DFT results

BiSbAs<sub>2</sub> (Pmc2<sub>1</sub>) was studied in hybrid DFT (HSE06), where its calculated min. direct gap equals 0.47 eV.

TiAuGa (F-43m) was studied in hybrid DFT (HSE06), where its calculated min. direct gap equals 1.37 eV.

BaGeAs<sub>2</sub> (I-42d) was studied in DFT (r2SCAN), where its calculated min. direct gap equals 0.87 eV.

germanium(IV) sulfate (Ge(SO<sub>4</sub>)<sub>2</sub>) (C2/c) was studied in hybrid DFT (HSE06), where its calculated min. direct gap equals 6.13 eV and its calculated band gap including spin-orbit coupling equals 6.07 eV.

NaBiS2 (R-3m) was studied in DFT (r2SCAN), where its calculated min. direct gap equals 1.95 eV. When NaBiS2 (alloy, Fm-3m) is measured, the band gap is 1.4 eV (nanostructure, optical absorption).

Within hybrid DFT (HSE06), Zn2SbAs (Pca21) is found to have a calculated min. direct gap of 0.84 eV.

Pt<sub>2</sub>VO<sub>6</sub> (I4/m) was studied in r2SCAN+U, where its calculated min. direct gap equals 1.36 eV and its calculated band gap including spin-orbit coupling equals 1.26 eV.

Within hybrid DFT (HSE06), InSiSe3 (C2/m) is found to have a calculated min. direct gap of 2.11 eV.

Within hybrid DFT (HSE06), Be<sub>5</sub>Si<sub>2</sub>N<sub>6</sub> (Cm) (spin polarisation off) is found to have a calculated min. direct gap of 4.51 eV and a ρ<sub>calc</sub> of 3.07 g/cc.

tin(IV) oxide (SnO<sub>2</sub>) (P4<sub>2</sub>/mcm) was studied in hybrid DFT (HSE06), where its calculated min. direct gap equals 2.68 eV and its calculated band gap including spin-orbit coupling equals 2.48 eV. Measurements on SnO2 (rutile, P42/mnm) find a band gap of 3.7 eV (0 K) and a band gap of 3.8 eV (powder, UV-vis-NIR diffuse reflectance).

HfWCo<sub>2</sub>Si<sub>2</sub> (P-4m2) was studied in hybrid DFT (HSE06), where its calculated min. direct gap equals 1.53 eV.

Within hybrid DFT (HSE06), HgCdAsBr (Pmc21) is found to have a calculated min. direct gap of 2.17 eV.

Within hybrid DFT (HSE06), PbTaO<sub>3</sub>F (P2<sub>1</sub>/c) is found to have a calculated min. direct gap of 4.77 eV.

Within hybrid DFT (HSE06), nitrosyl fluoride (NOF) (Pnma) is found to have a calculated min. direct gap of 4.73 eV.

Within hybrid DFT (HSE06), BaGeN<sub>2</sub> (Cmce) is found to have a calculated min. direct gap of 3.41 eV.

Within hybrid DFT (HSE06), GaAl3O6 (Cm) is found to have a calculated min. direct gap of 5.90 eV, a calculated band gap including spin-orbit coupling of 5.72 eV, a ρ<sub>calc</sub> of 4.27 g/cc and an energy above the lowest-energy combination of other phases of 16 meV/atom. Experiment gives GaAl3O6 (alloy, R-3c) a band gap of 7.88 eV (film, XPS energy-loss onset).

Within hybrid DFT (HSE06), Cs<sub>8</sub>KYZr<sub>3</sub>Sb<sub>8</sub> (C2) is found to have a calculated min. direct gap of 1.06 eV and a calculated band gap including spin-orbit coupling of 1.04 eV.

Cd<sub>4</sub>SiAs<sub>4</sub> (I4<sub>1</sub>/amd) was studied in hybrid DFT (HSE06), where its calculated min. direct gap equals 0.90 eV.

Within hybrid DFT (HSE06), strontium zincate (SrZnO<sub>2</sub>) (Pnma) is found to have a calculated min. direct gap of 3.85 eV. When SrZnO2 (Pnma) is measured, the band gap is 3.95 eV (nanostructure, optical absorption edge).

YAlH<sub>6</sub> (R-3m) was studied in hybrid DFT (HSE06), where its calculated min. direct gap equals 3.77 eV.

Within DFT-PBEsol, AlHf<sub>2</sub>TaO<sub>8</sub> (I-42m) is found to have a calculated min. direct gap of 3.59 eV.

Sc<sub>3</sub>Cu<sub>3</sub>Sb<sub>4</sub> (I-43d) was studied in hybrid DFT (HSE06), where its calculated min. direct gap equals 0.64 eV and its calculated band gap including spin-orbit coupling equals 0.45 eV.

RuSi<sub>7</sub> (R-3) was studied in hybrid DFT (HSE06), where its calculated min. direct gap equals 0.99 eV.

Within hybrid DFT (HSE06), GdCuO2 (R-3m) is found to have a calculated min. direct gap of 3.99 eV and a calculated band gap including spin-orbit coupling of 3.85 eV.